Lattice constant a: calculated and measured

CaGaGe (P63/mmc). Calculations give 4.221 Å with DFT-PBEsol. In the lab it is 4.225 Å (diffraction).

ZrOs (Pm-3m). Calculations give 3.247 Å with DFT-PBEsol and 3.282 Å with DFT-PBE. Experiment gives 3.263 Å (diffraction).

Heusler ScNi2Al. Calculations give 5.985 Å with DFT-PBEsol and 6.007 Å with DFT (r2SCAN). In the lab it is 5.99 Å (MnCu2Al type).

BaTi2As2O (P4/mmm). Calculations give 4.006 Å with DFT-PBEsol and 4.06 Å with DFT-PBE. Experiment gives 4.046 Å (powder).

Y2MgSe4 (Fd-3m). Calculations give 11.67 Å with DFT-PBE and 11.54 Å with DFT-PBEsol. Experiment gives 11.57 Å (spinel).

Ag3NO3Se (R3c). Calculations give 8.458 Å with DFT (r2SCAN), 8.583 Å with hybrid DFT (HSE06) and 8.365 Å with DFT-PBEsol. Experiment gives 8.462 Å (α).

PrCu2Sn2 (P4/nmm). Calculations give 4.389 Å with DFT-PBEsol. Measurements give 4.435 Å (CaBe2Ge2 type).

GdPdIn (P-62m). Calculations give 7.588 Å with DFT-PBEsol. Measurements give 7.649 Å (Fe2P type).

Sc5Sn3 (P63/mcm). Calculations give 8.26 Å with DFT (LDA), 8.424 Å with DFT (r2SCAN), 8.347 Å with DFT-PBEsol, 8.4 Å with PBE0 and 8.454 Å with DFT-PBE. Experiment gives 8.35 Å (diffraction).

NaRhO2 (R-3m). Calculations give 3.158 Å with DFT-PBE. Measurements give 3.097 Å (diffraction).

Na2BaFeV2O8 (P-3m1). Calculations give 5.57 Å with DFT (r2SCAN). In the lab it is 5.573 Å (293 K, diffraction).

Xe (Fm-3m). Calculations give 6.604 Å with HSE06+D3. Measurements give 6.25 Å (fcc) and 6.24 Å (fcc).